{"formula": "GeBi2Te4", "sg": "R3m", "case": "-3% biaxial strain in the (0001) plane", "expt.": "unstrained GeBi2Te4 (R-3m): volume = 29.61 Å³/atom (diffraction)", "xc": "r²SCAN+rVV10", "mean atomic volume [Å3/atom]": 31.8}
{"formula": "tetragonal Cu₂HgSiTe₄", "sg": "I-42m, no. 121", "case": "under 4 GPa", "xc": "PET-OMat-S (machine-learned potential)", "mean atomic volume [Å3/atom]": 26.8}
{"formula": "monoclinic AgBi₂S₃Br", "sg": "P2₁/m, no. 11", "xc": "PBEsol", "mean atomic volume [Å3/atom]": 23.3}
{"formula": "tetragonal intermetallic NbIrCo₂", "sg": "P4/mmm, no. 123", "xc": "MS2", "mean atomic volume [Å3/atom]": 12.7}